Q: What does hybrid DFT (HSE06) give for FeHPO3 (Pnma)?
A: The magnetization M is 0.0 Bohr magnetons per atom.

Task: estimate the hybrid DFT (HSE06) result for UBi2O6 (P-3m1).
Answer: calculated band gap 2.6 eV

Task: estimate the r²SCAN with independent particles and HSE06's gap, at long wavelengths result for TiAlKO4 (P-3) (gap: HSE06, wavelength: 589, thickness: 500).
Answer: independent-particle refractive index in the long-wavelength limit 1.69 and static birefringence Δn (IPA) 0.012

Task: estimate the LAK result for MgLi4P2 (Pmm2).
Answer: formation enthalpy -0.8 eV/atom

Q: What does r²SCAN+U give for MoO5P (P4/n) (remark: the magnetic order is undecided)?
A: The maximum atomic magnetic moment μ_max is 0.43 Bohr magnetons, the magnetization is 0.14 T and the min(E_non-FM) − EFM is 0.0 meV per magnetic atom.

Task: estimate the DFT (r2SCAN) result for Ta3O7F (Cmmm).
Answer: formation enthalpy -3.1 eV/atom

Task: estimate the DFT (r2SCAN) result for Bi4Si3O12 (I-43m) (no spin).
Answer: formation enthalpy -2.0 eV/atom

Q: What does hybrid DFT (HSE06) give for Sc2Se2S (Pmmm)?
A: The calculated band gap is 1.7 eV.

Task: estimate the DFT (r2SCAN) result for Sr2LiNI2 (P-3m1).
Answer: formation enthalpy -1.3 eV/atom

Task: estimate the a study of an altermagnet's splitting in HSE06 (with r²SCAN's k-mesh correction) result for Co2La2O3Se2 (I4/mmm).
Answer: average altermagnetic spin splitting (HSE06) 0.161 eV

Q: What does DFT (r2SCAN) give for V2TaC2 (P63/mmc)?
A: The theoretical density is 9.21 g/cc, the atomization energy per atom is 7.05 eV/atom and the density of states at the Fermi level is 0.659 per eV per atom.

Q: What does r²SCAN+U with independent particles and HSE06's gap, at 589 nm give for cubic FeCsO2 (gap: HSE06, wavelength: 589, thickness: 500)?
A: The RI at 589 nm is 1.92 and the birefringence at a wavelength of 589 nm is 0.000.

Q: What does DFT (r2SCAN) give for CuTiF6 (P-1)?
A: The formation enthalpy is -3.0 eV/atom.

Q: What does DFT (r2SCAN) give for AlNaSi2O6 (P2)?
A: The magnetization M is 0.0 Bohr magnetons per atom.

Q: What does r²SCAN+U give for Os3Ir4CeO12 (P-1)?
A: The V/N is 11 Å³/atom.

Q: What does hybrid DFT (HSE06) give for Ruddlesden–Popper PbCs2I2Cl2?
A: The calculated band gap is 3.1 eV.
In experiments on it, the optical gap is 3.04 eV.

Q: What does DFT (r2SCAN) give for Mn2AsF (P4/mmm)?
A: The calculated band gap is 0.0 eV.

Task: estimate the hybrid DFT (HSE06) result for Rb2SiS3 (C2/m).
Answer: calculated band gap 3.9 eV

Q: What does DFT-PBE give for FeNiGa (P63/mmc)?
A: The calculated band gap is 0.0 eV.

Task: estimate the derived from r²SCAN and from the RPA on formation and cohesion (on PBE's orbitals) result for NiAlSi (F-43m).
Answer: RPA correction to E_form 0.08 eV/atom

Task: estimate the DFT (r2SCAN) result for Zr4GdC5 (P4/nmm).
Answer: V/N 14 Å³/atom

Q: What does DFT (r2SCAN) give for TmCsO2 (P63/mmc) (remark: 4f levels left out)?
A: The calculated band gap is 3.3 eV.

Q: What does r²SCAN+rVV10 with independent particles and HSE06's gap, where absorption reaches 1 per μm give for chalcopyrite In0.5Ga0.5P (gap: HSE06, wavelength: 589, thickness: 500)?
A: The optical absorption edge taken at α = 1 μm⁻¹ is 2.09 eV.

Task: estimate the r²SCAN+rVV10 result for Mg(O2)2 (I4/mmm) (remark: the magnetic order is undecided).
Answer: magnetization M 0.0 Bohr magnetons per atom

Q: What does DFT (r2SCAN) give for W3V2GeC4 (P-6m2) (no spin)?
A: The V/N is 11 Å³/atom.

Task: estimate the DFT-PBE result for Ta2Tb3B10 (P6/mmm).
Answer: formation enthalpy -0.7 eV/atom

Q: What does DFT (r2SCAN) give for In2Ir3Li3 (Pn-3m) (no spin)?
A: The V/N is 15 Å³/atom.

Q: What does DFT (r2SCAN) give for FeLi2Si (F-43m)?
A: The formation enthalpy is -0.1 eV/atom.

Q: What does a test of r²SCAN+U+rVV10's magnetic order (no splitting calculated) give for MoVCl6 (F222)?
A: The average altermagnetic spin splitting (HSE06) is 0.000 eV.

Q: What does DFT (r2SCAN) give for NiYBa8 (P-3m1)?
A: The formation enthalpy is 0.0 eV/atom.

Task: estimate the DFT (r2SCAN) result for CaMnN (P42/mmc).
Answer: B0 89 GPa

Task: estimate the DD-r²SCANH with spin-orbit coupling result for Ba3SiO3 (I-42m).
Answer: DD-r²SCANH direct–fundamental gap difference Eg,dir − Eg 0.00 eV